At the r2SCAN level, Sn7Ge3PbSi [P3m1, trigonal] shows a mean atomic volume of 31 A^3/atom. According to r²SCAN+D4, Cu2ZnSiS4 [Pc, monoclinic] (-1.5% biaxial strain in the (001) plane) has a mean atomic volume of 17 A^3/atom. Experiment gives unstrained Cu2ZnSiS4 (Pmn21) a volume of 18.26 Å³/atom (296 K, diffraction). At the HSE06 level, rocksalt PbSe [Fm-3m, cubic] (at 2 GPa) shows a mean atomic volume of 28 A^3/atom. Measurements on PbSe (Fm-3m) at ambient pressure find a volume of 28.45 Å³/atom (120 K, diffraction). According to PBEsol, Mn3Ge [I4/mmm] (remark: not the ground state) has a mean atomic volume of 12 A^3/atom. At the PET-MAD-S 1.6 (machine-learned potential) level, MgAs2 [I4122] (at 4 GPa) shows a mean atomic volume of 22 A^3/atom. According to r2SCAN, BeSe2 (beryllium selenide) [Pa-3, cubic] has a mean atomic volume of 17 A^3/atom. According to SevenNet-0 (machine-learned potential), ScSbS2 [C2/c] has a mean atomic volume of 23 A^3/atom. According to rev-vdW-DF2, intermetallic Ta3Mo2Rh [P4/mmm, tetragonal] has a mean atomic volume of 16 A^3/atom.